Calculated properties

Cu3Sn in I4/mmm, no. 139 was studied in DFT-LDA, where its volume per atom equals 13.4 Å^3/atom. As measured, Cu3Sn (Cmcm) has a volume of 14.29 Å³/atom (293 K, diffraction).
Sr7CaN4 in R3m was studied in r²SCAN, where its volume per atom equals 29.0 Å^3/atom.